Calculated properties

Calculations on Ta2Si2CN4 [P-3m1] (wavelength: 633, thickness: 10) with r2SCAN, for the best-conducting or the mean polarisation yield a first plasmon energy Ep (best-conducting or mean polarisation) of 2.00 eV.
Calculations on MoCoB [Pnma, no. 62] with PBEsol, at 300 K with vibrations yield a finite-temperature volume V at 300 K (DFT-PBEsol, vibrations included) of 10.04 Å³ per atom. When it is measured, the volume is 10.39 Å³/atom (diffraction).